In the lab, MoSSe (Janus 1H monolayer, P3m1) shows an optical gap of 1.75 eV (monolayer, 77 K, photoluminescence). MoSSe in P-6m2 (+5.4% shear strain between [1-100] and [11-20]) was studied in HSE06@PBE, where its calculated Eg equals 1.21 eV.

Within PBE+U, K2Mn2Sn2O7 in P-31m is found to have a net magnetization of 0.00 μ_B/atom.

Ge2SSe in P4/nmm was studied in r2SCAN+rVV10, where its reciprocal of the direction-averaged inverse hole effective mass equals 0.102 mₑ.

Within r²SCAN, Ru5Nb2Ta2Ti in P4/mmm, #123 (pressurized to 2.5 GPa) is found to have an atomic volume of 15.4 Å³ per atom.

When CsCl (Pm-3m) is measured, the electronic permittivity is 2.67 (low temperature) and the refractive index is 1.64 (cubic, single crystal, at 589 nm, 298 K). alpha-CsCl was studied in GGA-PBEsol, where its average electronic part of the relative permittivity equals 2.992, its directionally averaged long-wavelength refractive index equals 1.730 and its birefringence Δn (ne − no) equals 0.000.

Within SCAN, SnCdSSe in P4/mmm, #123 (pressurized to 4 GPa) is found to have a density of electronic states g(E) within roughly 0.2 eV on either side of the Fermi level of 0.159 states/eV per atom and an average Fermi velocity of 7.665 10⁵ m/s.

Within GGA-PBE, Cs2CuAlI6 in Fm-3m is found to have a formation energy of -0.95 eV/atom.

Within GGA-PBEsol, GeSO3 in P21/m (remark: without LO-TO splitting) is found to have an ω_max(Γ) of 919 cm^-1.

B4NAs3 in R3m, #160 was studied in GGA-PBE, where its density of electronic states g(E) within roughly 0.2 eV on either side of the Fermi level equals 0.035 states/eV per atom.

Al4P2AsSb in Pmm2 (-2% biaxial strain in the (010) plane) was studied in GGA-PBEsol, where its maximum first-shell bond length around aluminum equals 2.607 Å and its lattice strain Δd/d0 of the (010) planes equals 1.416 %.

MgPb5Se3Te3 in P3m1 was studied in HSEsol, where its calculated Eg equals 1.09 eV.

Within GGA-PBEsol, AuLiS in P6_3/mmc, #194 is found to have a formation energy of -0.51 eV/atom.

Within PET-OMat-S (machine-learned potential), SbTe4 in P4/mcc, #124 ((001) in-plane biaxial strain of +1.6%) is found to have an atomic volume of 35.1 Å³ per atom.

Within GGA-PBE, Sn2LaKO6 in P4/mmm, #123 (ε_biax = +1.5% in the (001) plane, all other strains zero) is found to have a mean in-plane stress σ∥ (positive = tensile) of 4.568 GPa.

SnCd3Sc2O8 in Cm, #8 was studied in GGA-PBEsol, where its effective mass of electrons equals 0.30 mₑ.

Within MACE-MPA-0 (machine-learned potential), BaHfIr6Si4 in P6/mmm is found to have a lowest zone-centre optic mode frequency (negative when imaginary) of -72.91 cm^-1.

Within PBE+D3, Ga8As7P in P3m1, #156 (ε_biax = -2.4% in the (0001) plane, all other strains zero) is found to have a calculated Eg^dir of 0.778 eV.

YKS2 in R-3m, #166 (+1% uniaxial strain parallel to [11-20]) was studied in GGA-PBEsol, where its reciprocal of the direction-averaged inverse hole effective mass equals 0.541 mₑ, its strain energy equals 0.579 meV per atom and its uniaxial tensile stress (negative in compression) equals 0.783 GPa.

Within r²SCAN, SnTiO4 in Cmmm, #65 is found to have an atomic volume of 11.3 Å³ per atom.

Co4RuSi10 in C2/m, #12 (pressurized to 4 GPa) was studied in WC, where its density of electronic states g(E) within roughly 0.4 eV on either side of the Fermi level equals 0.306 states/eV per atom.

Within r²SCAN, In3AlSb4 in Cm, #8 is found to have a mean distance between the antimony site and the 4 closest atoms of 2.798 Å.

ZrSeTe in P-6m2 (on the lattice of MoSeTe) was studied in vdW-DF, where its density of electronic states g(E) within roughly 0.2 eV on either side of the Fermi level equals 0.762 states/eV per atom.

Sn2BiKO6 in Amm2, #38 was studied in GGA-PBEsol, where its density equals 7.056 g/cm3, its avg. NN distance rNN equals 2.132 Å, its a equals 8.160 Å, its unit-cell parameter b equals 5.739 Å, its lattice parameter c equals 5.845 Å and its mean distance between the tin site and the 6 closest atoms equals 2.063 Å.

Within SevenNet-l3i5 (machine-learned potential), TiHf2SiO8 in I-4m2, #119 is found to have an atomic volume of 11.6 Å³ per atom.